Calculated properties

When GaLuO₃ (R3m, rhombohedral) is calculated with MACE-MPA-0 (machine-learned potential), the formation enthalpy is -2.5 eV per atom.
We ran SevenNet-0 (machine-learned potential) on NiGe2 (I4/mmm) and found that its energy difference ΔE with respect to the C2/m phase is 252.5 meV atom⁻¹.
We ran WC on Rh₃Ga (Fm-3m, cubic) and found that its total magnetic moment per atom is 0.0 Bohr magnetons per atom.
When RuAl₂ (I4/mmm, tetragonal) is calculated with r²SCAN, the atomic volume is 14 Å³ per atom.
Measurements on NaTi2O4 (Pnma) find a volume of 10.51 Å³/atom (diffraction). We ran WC on NaTi₂O₄ (Fd-3m, cubic) and found that its atomic volume is 11 Å³ per atom.
When Gd₂NiAl₄Si₂ (I4/mmm, tetragonal) is calculated with MACE-MPA-0 (machine-learned potential), the atomic volume is 18 Å³ per atom.
When Ag₂CuNTe₄ (P-42c, tetragonal) is calculated with r²SCAN, the density of states N(E) averaged over approximately E_F ± 0.4 eV is 0.456 states/eV per atom and the total energy with respect to the I-4-ordered phase is 7.620 meV atom⁻¹.
When K₂NaTa₃O₉ (P-3m1, trigonal) (biaxially strained by -2.4% in the (0001) plane) is calculated with DD-RSH-CAM, the theoretical direct gap E_g,dir is 4.630 eV.